{"formula": "Ta2VB6", "sg": "R-3m", "xc": "AM05", "DOS within ~0.4 eV of E_F [states/eV per atom]": 0.400}
{"formula": "cubic barium (Ba)", "sg": "Im-3m", "xc": "PET-OMAD-S (machine-learned potential)", "bulk modulus B [GPa]": 7, "experiment": "bulk modulus 9.3 GPa (quoted experiment)"}
{"formula": "hexagonal Li-Ir compound LiIr", "sg": "P-6m2", "case": "(11-20)-oriented surface, 7.9 Å thick film", "xc": "DFT-PBEsol", "vacuum work function [eV]": 3.58}
{"formula": "TiVSe2Te2", "sg": "Pm", "case": "sheet, 2 layers", "xc": "DFT (LDA)", "total magnetic moment per atom [μB/atom]": 0.16}
{"formula": "PbFe2S3", "sg": "Cmcm", "xc": "SevenNet-0 (machine-learned potential)", "remark": "doubtful: it relaxed to a cell whose proportions differ from the given one's by over 8%", "bulk modulus B [GPa]": 21}
{"formula": "orthorhombic Ga2AlAs3 (gallium aluminum arsenide)", "sg": "Imm2", "case": "(010)-oriented surface, 18.1 Å thick film", "xc": "PET-OMAD-S+D3(BJ) (machine-learned potential)", "γ_surf [J m-2]": 0.92}
{"formula": "Al2O3", "sg": "Pbcn", "case": "(100) surface, 14.2 Å film", "xc": "DFT (r2SCAN)", "E_vac − E_CBM [eV]": 1.68, "experiment": "Al2O3 (phase not stated): electron affinity 1 eV"}
{"formula": "K2Be2AsP", "sg": "P-6m2", "case": "(11-20) surface, 7.6 Å film", "xc": "PBE+D3(BJ)", "calculated minimum direct band gap [eV]": 1.564}
{"formula": "CuO", "sg": "F-43m", "case": "N substituting for O, 25% N", "xc": "DFT (r2SCAN)", "DOS within ~0.4 eV of E_F [states/eV per atom]": 0.752}
{"formula": "monoclinic Ge4SSeTe2", "sg": "Pm", "xc": "HSE06@PBE", "calculated minimum direct band gap [eV]": 1.033}
{"formula": "tetragonal YRh2Si2 (yttrium rhodium silicide)", "sg": "I4/mmm", "xc": "rSCAN", "DOS within ~0.4 eV of E_F [states/eV per atom]": 0.408}
{"formula": "L12 AgPt3", "case": "(111)-oriented surface, 9.1 Å thick film", "xc": "DFT-PBEsol", "calculated electronic band gap [eV]": 0.00}
{"formula": "orthorhombic ditungsten carbide (W2C)", "sg": "Pbcn", "case": "V_C^0, tungsten-rich, 24 atoms/cell", "xc": "PET-OMAD-S (machine-learned potential)", "E_form [eV]": 0.59}
{"formula": "trigonal H2Mg4O5", "sg": "P-3m1", "case": "free-standing 2D crystal, 1L", "xc": "SevenNet-0+D3(BJ) (machine-learned potential)", "cleaving energy [J m-2]": 0.58}
{"formula": "rhombohedral bismuth", "case": "(11-20)-oriented surface, 11.3 Å thick film", "xc": "DFT-PBEsol", "vacuum work function [eV]": 4.28, "experiment": "Bi (R-3m): work function 4.23 eV (photoelectric)"}
{"formula": "rhombohedral Ni-Au-Sn compound Ni3Au3Sn2", "sg": "R-3m", "case": "Zn_Au (8-fold site), with 16.7% zinc", "xc": "DFT-PBEsol", "DOS within ~0.4 eV of E_F [states/eV per atom]": 0.461}
{"formula": "CsCl-type HfOs", "case": "(110)-oriented surface, 11.4 Å thick film", "xc": "DFT-PBEsol", "vacuum work function [eV]": 4.61}
{"formula": "CsReN2F2", "sg": "C2/c", "xc": "DFT-PBE", "remark": "doubtful", "hole effective mass (harmonic mean over directions) [m_e]": 0.728}
{"formula": "Cd4ZnS3Se2", "sg": "R3m", "case": "Al substituting for Cd (site 2 of 4), 8.33% Al", "xc": "PBEsol+U", "remark": "doubtful", "net spin magnetization integrated over the cell [Bohr magnetons]": 0.004, "largest local magnetic moment (spin contribution) [Bohr magnetons]": 0.000}
{"formula": "monoclinic MoReS4 (molybdenum rhenium sulfide)", "sg": "Cm", "xc": "vdW-DF-cx", "DOS within ~0.2 eV of E_F [states/eV per atom]": 0.442}
{"formula": "monoclinic AlAs3In4P2", "sg": "Cm", "xc": "DFT (LDA)", "remark": "doubtful: the gap is so narrow that the bands may be inverted", "hole effective mass (harmonic mean over directions) [m_e]": 0.068}
{"formula": "rhombohedral GeSi13", "sg": "R3m", "xc": "DFT-PBE", "heat of formation [eV atom⁻¹]": 0.01}
{"formula": "rhombohedral SrZrO2 (strontium zirconium oxide)", "sg": "R3m", "case": "(11-20)-oriented surface, 5.5 Å thick film", "xc": "DFT (LDA)", "E_vac − E_CBM [eV]": 1.96}
{"formula": "tetragonal Hf-Ni-Al-Sn compound Hf4Ni4AlSn", "sg": "P4/m", "xc": "BLYP", "remark": "doubtful: it includes the strain energy of another functional's geometry", "energy of mixing ΔE_mix (reference states: Hf2Ni2Sn and Hf2Ni2Al, both in space group P4/mbm) [meV/atom]": -9.753}